3R delafossite YCuO2, Ti_Y defect, substitution level 1/7; HISS (remark: doubtful); calculated width of the largest electronic gap close to EF 3.649 eV; vs experiment: undoped YCuO2 (phase not stated): optical gap 3.5 eV
InAl3As3Sb (space group Cm), (010) surface, 8.3 Å film; r2SCAN+D3(BJ); calculated VBM–CBM gap 1.40 eV
Y5Si3 (space group P63/mcm), Rh substituting for Si, 1 in 12; MACE-MPA-0 (machine-learned potential); energy of substitution 0.51 eV
CaPdZn11 (space group P-1), Ag substituting for Zn (next to 1 Ca, 1 Pd and 12 Zn), 1 in 22; HSE06; electronic DOS in a window of about ±0.4 eV centered on the Fermi energy 0.289 states/eV per atom
Y3Cu2Al (space group P4/mmm); LDA; electronic DOS in a window of about ±0.2 eV centered on the Fermi energy 0.638 states/eV per atom
UAsS (space group I4/mmm); SOGGA; electronic DOS in a window of about ±0.4 eV centered on the Fermi energy 1.693 states/eV per atom; near-EF spin polarization 67.61 %; maximum atom-resolved spin moment 1.963 μB; vs experiment: UAsS (ZrSiS type, P4/nmm): ordered moment 1.2 μB (for U)
ordered Sn0.1Ge0.3Si0.6 (space group Cm), V_Si^{0} defect (site 6 of 6), cell size N_atoms = 30; WC; calculated E_LUMO − E_HOMO 0.000 eV
LaCu2Ga3 (space group P6/mmm); r2SCAN+rVV10; electronic DOS in a window of about ±0.4 eV centered on the Fermi energy 0.304 states/eV per atom
ordered W0.75Mo0.25 (space group P4/mmm), H_i^{0} defect, 32-atom host supercell, chemical potentials taken from the elemental phases; HSE06 (remark: doubtful: it includes the strain energy of another functional's geometry); energy of formation 0.70 eV
La2SeF2Cl2 (space group R-3m); LDA; calculated width of the largest electronic gap close to EF 2.586 eV; calculated E_LUMO − E_HOMO 2.586 eV
Pd5PtGe3 (space group Amm2); PBEsol; bulk elastic modulus 186 GPa
BaSi (space group Pnma), V_Si^{0} defect, 32-atom supercell, Si-rich conditions; PBEsol+D3 (remark: doubtful: it includes the strain energy of another functional's geometry); energy of formation 1.73 eV
La2Cu3AuAs4 (space group C222), P_As defect (site 3 of 3), substitution level 1/12; PBEsol; a-axis lattice constant 6.171 angstrom; b 6.209 angstrom; unit-cell edge length c 9.659 angstrom; average distance from the dopant site to its 5 nearest neighbors 2.424 angstrom; change in cell volume per atom -0.771 %
Sc6PdSi2 (space group P31m), V_Sc^{0} defect (11-fold site), cell size N_atoms = 27; r2SCAN; average outward displacement of the defect's nearest neighbors -0.035 angstrom; largest displacement of a host atom 0.472 angstrom
CaZnIn (space group Pnma), V_In^{0} defect, 24-atom host supercell, chemical potentials taken from the elemental phases; optB88-vdW (remark: doubtful: it includes the strain energy of another functional's geometry); energy of formation 1.47 eV
SrAl (space group R-3m), (11-20) face, 6.7 Å slab; r2SCAN; WF 3.11 eV
Pt2S2SeTe (space group P2/m), S_Se^{0} defect, cell size N_atoms = 24; HSE03; electronic DOS in a window of about ±0.4 eV centered on the Fermi energy 0.112 states/eV per atom
Y3Co2, (0001)-oriented film, about 12 Å thick, with dysprosium in place of the outermost yttrium; PBEsol; mean NN distance 2.747 angstrom; thickness t measured between outermost atomic centres 9.668 angstrom; shortest interatomic distance between a substituted site and the remainder of the film 2.787 angstrom
double perovskite Ba2EuNbO6 (space group I4/m), V_O^{0} defect (4-fold site), cell size N_atoms = 30; PBEsol (remark: doubtful: a label or description may not fit the structure that was computed); average outward displacement of the defect's nearest neighbors 0.024 angstrom
LiIn5S4Se4 (space group P-42m); PBEsol; conduction-band effective mass 0.14 m_e
γ′-Ni3Al (space group Pm-3m), neutral Ni vacancy, 32-atom cell, Ni-rich; PBEsol; energy of formation 1.83 eV
Sr2Pt2Sn (space group C2/c), (010) face, 8.9 Å slab; mBEEF (remark: doubtful: it includes the strain energy of another functional's geometry); E_surf 0.95 J m-2
beta1-Ni3Si, Mg_Ni defect, substitution level 1/24; r2SCAN; energy of substitution 0.92 eV
BaSi2 (space group P4332); HSE06; calculated width of the largest electronic gap close to EF 0.371 eV; calculated E_LUMO − E_HOMO 0.371 eV; vs experiment: BaSi2 (Pnma): band gap 1.24 eV (diffuse reflectance)